LaPd2In (R-3m) by HISS -> mean atomic volume 22.4 Å3/atom; vs measured: LaPd2In (P63/mmc): volume 21.84 Å³/atom (293 K, diffraction)
Nb2O5 (Pmmn) by rVV10 -> mean atomic volume 14.4 Å3/atom; vs measured: Nb2O5 (C2/c): volume 11.91 Å³/atom (diffraction)
Ti2Ir2RhPt3 (No. 69) by HSEsol -> mean atomic volume 14.1 Å3/atom
HfZr2 (No. 139) by r2SCAN -> mean atomic volume 23.0 Å3/atom
NaO2Cl (No. 15), +1% uniaxial strain along [001] by MACE-MPA-0 (machine-learned potential) -> mean atomic volume 16.0 Å3/atom
La2OSe2 (Ibam) by AM05 -> mean atomic volume 23.7 Å3/atom
LaYNi2 (No. 6) by r2SCAN -> mean atomic volume 21.3 Å3/atom
CdZn5Se6 (No. 160) by Stillinger-Weber (force field) -> mean atomic volume 23.5 Å3/atom
BaZrV2O8 (No. 164) by r2SCAN -> mean atomic volume 16.7 Å3/atom
Rh4Pt (No. 87) by HSE06 -> mean atomic volume 13.8 Å3/atom
VIr (No. 12) by MACE-MPA-0 (machine-learned potential) -> mean atomic volume 13.8 Å3/atom; vs measured: VIr (P4/mmm): volume 13.79 Å³/atom (diffraction)
Ti3MoCo2 (No. 123) by r2SCAN -> mean atomic volume 13.8 Å3/atom